Simulation summary

Q: What does TASK give for N substituting for S in LiLuS2 (R-3m) (1 in 14)?
A: The calculated widest gap in the density of states around EF is 3.424 eV and the calculated energy separation between the highest filled and lowest empty states is 0.000 eV.

Q: What does DFT-HSE06 give for a neutral lanthanum-on-potassium antisite in orthorhombic KLaO6Ti2 (Imm2, no. 44) (cell size N_atoms = 40)?
A: The calculated widest gap in the density of states around EF is 3.717 eV and the calculated energy separation between the highest filled and lowest empty states is 0.000 eV.

Task: estimate the DFT-HSE06 result for a phosphorus-on-sulfur substitution (site 1 of 3) in hexagonal CuS7SnY3 (P6_3, no. 173) (1/14 substitution).
Answer: calculated widest gap in the density of states around EF 2.014 eV, calculated energy separation between the highest filled and lowest empty states 0.000 eV, net spin magnetization integrated over the cell 0.999 μ_B and max. atomic spin moment ms 0.222 μ_B

Task: estimate the DSH result for a hafnium-on-tungsten substitution in h-tungsten trioxide (P6/mmm, no. 191) (x_Hf = 16.7%) (remark: doubtful: the moment doesn't fit the electron count, so bands are partly filled on this k-mesh).
Answer: calculated widest gap in the density of states around EF 1.168 eV, calculated energy separation between the highest filled and lowest empty states 0.000 eV, net spin magnetization integrated over the cell 0.998 μ_B and max. atomic spin moment ms 0.272 μ_B
As measured, WO3 (hexagonal, P6/mmm) has a band gap of 2.74 eV (nanostructure, UV-vis diffuse reflectance).

Task: estimate the DFT-r2SCAN result for a 2D sheet of BO3Sb.
Answer: calculated widest gap in the density of states around EF 4.140 eV and calculated energy separation between the highest filled and lowest empty states 4.140 eV

Q: What does RS-DDH give for a neutral Cd-on-Zn antisite (site 1 of 2) in MgCd3Zn2O6 (Cm) (24-atom cell)?
A: The calculated widest gap in the density of states around EF is 2.126 eV and the calculated energy separation between the highest filled and lowest empty states is 2.126 eV.

Task: estimate the DFT-HSE06 result for KLiCu2Br4 (I222).
Answer: calculated widest gap in the density of states around EF 3.372 eV and calculated energy separation between the highest filled and lowest empty states 3.372 eV

Task: estimate the r2SCAN+D3(BJ) result for a germanium-on-zinc substitution (site 1 of 2) in monoclinic O8Ta2Zn3 (C2/c, no. 15) (1/6 substitution).
Answer: calculated widest gap in the density of states around EF 2.871 eV and calculated energy separation between the highest filled and lowest empty states 2.871 eV
Experimentally, undoped O8Ta2Zn3 (C2/c) has a band gap of 4.5 eV (powder, UV-Vis diffuse reflectance).